First-principles data

We ran MACE-MPA-0 (machine-learned potential) on orthorhombic Bi₄SbY₅ (Immm) and found that its elastic Debye temperature is 214.7 K. We ran GGA-PBEsol on monoclinic P₂Pd₈Sb (C2/m) and found that its elastic Debye temperature is 269.3 K. We ran PET-OMAD-S (machine-learned potential) on rhombohedral ordered LaCsSe₀.₂₅S₀.₇₅Te (R3m) and found that its elastic Debye temperature is 171.2 K. We ran GGA-PBEsol on tetragonal HfNbTa (I4mm) and found that its elastic Debye temperature is 240.6 K. When HfNbTa (alloy, Im-3m) is measured, the Debye temperature is 189 K (calorimetric, relaxation calorimetry). When CsCuAs (C2/m) is calculated with GGA-PBEsol, the elastic Debye temperature is 161.6 K. When orthorhombic ordered Ba₀.₅Sr₀.₅Ge (Pmc2₁) is calculated with GGA-PBEsol, the elastic Debye temperature is 240.2 K. We ran PET-OMat-S (machine-learned potential) on V2OH4 (C2/m) and found that its elastic Debye temperature is 541.1 K. When monoclinic Pd₅Pt₂ (C2/m) is calculated with GGA-PBEsol, the elastic Debye temperature is 277.8 K.